Formula	Space group	System	experiment	Method	Remark	Result
1T-titanium diselenide	-	isolated sheet, thickness of 4 layers	-	PBE+D3(BJ)	-	⟨d_NN⟩ 2.542 Å; thickness t measured between outermost atomic centres 20.86 Å; mean interlayer distance 5.908 Å
Mo4S5Se3	P3m1	neutral S vacancy (site 1 of 5), 36-atom cell, from the pure elements	-	PET-OMat-S (machine-learned potential)	doubtful: it includes the strain energy of another functional's geometry	energy of formation 2.95 eV
ordered W0.5Mo0.5S2	P-6m2, #187	-	-	r2SCAN+D3(BJ)	-	V/N 17.9 Å³/atom
calcium carbide-II(010)	-	slab thickness = 8.2 Å	-	r2SCAN meta-GGA	-	surface energy γ 0.96 J/m²
TaNbVN3	P-6, #174	-	-	DFT (PBEsol)	-	a-axis length 5.083 Å; c-axis lattice parameter 2.810 Å; volumetric mass density 9.688 g/cm^3; ⟨d_NN⟩ 2.042 Å; mean bond length at the N site for 5-fold coordination 2.082 Å
AuPdZn2(110)	Fm-3m, #225	slab thickness = 6.6 Å	-	DFT-LDA	-	electronic density of states near the Fermi level (within about 0.2 eV) 0.356 states/eV per atom
SnGe	F-43m	(110) surface, 4.4 Å film, hydrogen-capped	-	optB88-vdW	-	ionisation energy 5.14 eV
ordered BiBrCl0.5I1.5	-	isolated sheet	-	DFT-LDA	doubtful	electron affinity 4.41 eV
ZrSnO4	I4_1/amd, #141	-	-	DFT (PBE)	-	mean clamped-ion dielectric constant 5.074; isotropically averaged refractive index n(λ → ∞) 2.253; linear birefringence (e-ray index minus o-ray index) 0.193
Sc2AlN3	I4/mmm, #139	-	-	PET-OMAD-S (machine-learned potential)	-	V/N 10.3 Å³/atom
Be3ZnO4	I-42m, #121	neutral missing beryllium atom (site 2 of 2), 40-atom supercell at +0.5% (001) epitaxial strain	-	DFT (PBEsol)	-	total magnetic moment per cell 2 μ_B; maximum atom-resolved spin moment 0.216 μ_B
Hf3AlN	Cmcm, #63	-	-	MACE-MPA-0 (machine-learned potential)	-	formation energy from the elements -0.98 eV atom⁻¹
TaNbO5	Cm	(010) surface, 3.9 Å film	-	r2SCAN meta-GGA	-	electron affinity 3.95 eV
cubic zirconium oxysulfide(001)	-	slab thickness = 8.5 Å	-	DFT (PBEsol)	-	surface energy γ 1.49 J/m²
SnSi2	Imm2, #44	-	-	DFT (PBEsol)	-	formation energy from the elements 0.11 eV atom⁻¹
LaAu3(0001)	P6_3/mmc, #194	slab thickness = 9.4 Å	-	PET-MAD-S 1.6 (machine-learned potential)	-	surface energy γ 0.99 J/m²
Fe3Sn	P6_3/mmc, #194	aluminum-for-tin substitution, substituted fraction x = 1/6	-	DFT (PBEsol)	-	electronic density of states near the Fermi level (within about 0.4 eV) 0.751 states/eV per atom; spin polarization near the Fermi level -24.62 %; total magnetic moment per cell 38.77 μ_B; maximum atom-resolved spin moment 2.193 μ_B
ordered CdSe0.5Te0.5	R3m, #160	-	-	DFT (PBE)	-	a-axis length 4.533 Å; c-axis lattice parameter 22.20 Å; volumetric mass density 5.439 g/cm^3; ⟨d_NN⟩ 2.730 Å; mean bond length at the Te site for 4-fold coordination 2.833 Å
wurtzite-derived zinc silicon nitride	-	gallium-for-silicon substitution, 25% Ga doping	-	DFT (PBE)	-	a-axis length 5.365 Å; lattice parameter b 6.356 Å; c-axis lattice parameter 5.134 Å; mean dopant–neighbour distance over the 4 closest atoms 1.940 Å; lattice volume change on a per-atom basis 3.546 %
TlAlPAs	P3m1, #156	-	-	PET-OMAD-S (machine-learned potential)	-	V/N 24.8 Å³/atom
α-PbO	P4/nmm	sheet, 3 layers	PbO (P4/nmm): band gap 1.94 eV (an indirect gap, at 300 K, by optical absorption, on a single crystal)	HSE06@PBE	-	calculated band gap 2.48 eV
orthorhombic distrontium silicide(010)	Pnma, #62	slab thickness = 10.3 Å	-	HSEsol	-	calculated band gap 0.42 eV
ordered Ba0.5Sr0.5Si6	Amm2, #38	-	-	PW91	-	electronic density of states near the Fermi level (within about 0.4 eV) 0.299 states/eV per atom; formation energy referenced to the Cmcm phases of SrSi6 and BaSi6 0.643 meV/atom
ordered In0.4Ga0.6P0.2As0.8	Cm, #8	iron-for-gallium substitution (site 2 of 3), substituted fraction x = 1/9	-	r2SCAN meta-GGA	doubtful	ΔE_sub 1.54 eV